Simulation summary

| formula | symmetry | system | functional | remark | E<sub>form</sub> [eV per atom] | observed |
|---|---|---|---|---|---|---|
| FeCl<sub>3</sub> | #193 | - | rev-vdW-DF2 | - | -0.82 | FeCl3 (R-3): formation enthalpy = -399.4 kJ/mol (298.15 K, quoted from published thermochemical data) |
| InAuPdSn | #216 | - | r2SCAN | - | 0.00 | - |
| alpha-quartz GeO2 | P3221 | - | PBEsol | - | -1.70 | formation enthalpy = -551 kJ/mol (hexagonal, 298 K) |
| La<sub>2</sub>Zn<sub>17</sub> | #166 | - | r2SCAN | - | -0.29 | formation enthalpy = -473 kJ/mol (give or take 0.036, at 298 K, by solution calorimetry in tin) |
| Zr<sub>10</sub>AlPb<sub>6</sub>Sn | #162 | - | vdW-DF-cx | - | -0.41 | - |
| Hf<sub>3</sub>CN<sub>2</sub> | #12 | C2/m ordered phase, 50% dissimilar pairs | AM05 | doubtful: it includes the strain energy of another functional's geometry | -1.63 | - |
| GaBN<sub>2</sub> | #160 | - | MS2 | - | -0.39 | - |
| CoRuSi<sub>2</sub> | #99 | - | PBEsol | - | -0.51 | - |